{"formula": "Ba4CaCu3O9", "sg": "Pm-3n", "xc": "hybrid DFT (HSE06)", "calculated band gap [eV]": 0.00}
{"formula": "NaIn3Cr2Cl9", "sg": "C2/m", "xc": "r2SCAN+U+rVV10", "calculated band gap [eV]": 0.27}
{"formula": "Na4NpO4", "sg": "C2/m", "xc": "hybrid DFT (HSE06)", "calculated band gap [eV]": 1.99}
{"formula": "Eu3SbO6", "sg": "R-3", "xc": "hybrid DFT (HSE06)", "calculated band gap [eV]": 0.00}
{"formula": "Ba3MgRe2O9", "sg": "P-3m1", "xc": "hybrid DFT (HSE06)", "calculated band gap [eV]": 1.19}
{"formula": "K3RaI4", "sg": "P63/mmc", "xc": "r2SCAN+rVV10", "calculated band gap [eV]": 0.00}
{"formula": "MgHfP2", "sg": "R-3m", "xc": "DFT (r2SCAN)", "calculated band gap [eV]": 0.00}
{"formula": "Tl5AtCl4", "sg": "C2/m", "xc": "hybrid DFT (HSE06)", "calculated band gap [eV]": 2.71}
{"formula": "Ag7Zr6F31", "sg": "R-3", "xc": "hybrid DFT (HSE06)", "calculated band gap [eV]": 4.87}
{"formula": "ScGa3", "sg": "P63/mmc", "measured": "ScGa3 (Pm-3m): band gap 0 eV (a metal, no gap)", "xc": "DFT (r2SCAN)", "calculated band gap [eV]": 0.00}
{"formula": "PuZrF7", "sg": "P21", "xc": "DFT (r2SCAN)", "calculated band gap [eV]": 1.01}
{"formula": "high-temperature Tl3PbBr5", "xc": "hybrid DFT (HSE06)", "calculated band gap [eV]": 3.50}
{"formula": "BaNbF6", "sg": "P-1", "xc": "DFT (r2SCAN)", "calculated band gap [eV]": 0.82}
{"formula": "TlCeNiF6", "sg": "P-31c", "xc": "hybrid DFT (HSE06)", "calculated band gap [eV]": 4.11}
{"formula": "La8Ir3PTe3", "sg": "R-3m", "xc": "r2SCAN+rVV10", "calculated band gap [eV]": 0.00}
{"formula": "KCdAs", "sg": "P4/nmm", "xc": "GW (G0W0@r2SCAN)", "calculated band gap [eV]": 1.02}
{"formula": "Ca2GaSbO6", "sg": "P21/c", "xc": "hybrid DFT (HSE06)", "calculated band gap [eV]": 4.28}
{"formula": "Ag6OsF12", "sg": "R-3", "xc": "hybrid DFT (HSE06)", "calculated band gap [eV]": 0.22}
{"formula": "Eu6IO12", "sg": "R-3", "xc": "hybrid DFT (HSE06)", "calculated band gap [eV]": 0.00}
{"formula": "Cs5ScO4", "sg": "Pmmn", "xc": "r2SCAN+rVV10", "calculated band gap [eV]": 1.99}
{"formula": "RaSrF4", "sg": "I41/amd", "xc": "hybrid DFT (HSE06)", "calculated band gap [eV]": 8.08}
{"formula": "stillwellite-type PrGeBO5", "sg": "P31", "xc": "GW (G0W0@r2SCAN)", "remark": "4f levels left out", "calculated band gap [eV]": 7.13}
{"formula": "Ca3PtGa3Ge2", "sg": "P-62m", "xc": "DFT (r2SCAN)", "calculated band gap [eV]": 0.00}
{"formula": "Zr3Ni6P5", "sg": "Pmmn", "xc": "DFT (r2SCAN)", "calculated band gap [eV]": 0.00}
{"formula": "La2YAs3", "sg": "P-3m1", "xc": "hybrid DFT (HSE06)", "calculated band gap [eV]": 0.00}
{"formula": "La2Au2SnSi", "sg": "P3m1", "xc": "hybrid DFT (HSE06)", "calculated band gap [eV]": 0.00}
{"formula": "TbAg(C2O4)(SO4)·H2O", "sg": "C2/m", "xc": "GW (G0W0@r2SCAN)", "remark": "4f levels left out", "calculated band gap [eV]": 5.88}
{"formula": "SrCu4Sn", "sg": "F-43m", "xc": "hybrid DFT (HSE06)", "calculated band gap [eV]": 0.38}
{"formula": "Pb2TeS", "sg": "R-3m", "xc": "hybrid DFT (HSE06)", "calculated band gap [eV]": 0.96}
{"formula": "CsKTcI6", "sg": "P312", "xc": "hybrid DFT (HSE06)", "calculated band gap [eV]": 2.22}
{"formula": "Mn2PS6", "sg": "P-31m", "xc": "hybrid DFT (HSE06)", "calculated band gap [eV]": 0.21}
{"formula": "CoNi3Pt12", "sg": "P4/mmm", "xc": "DFT (r2SCAN)", "calculated band gap [eV]": 0.00}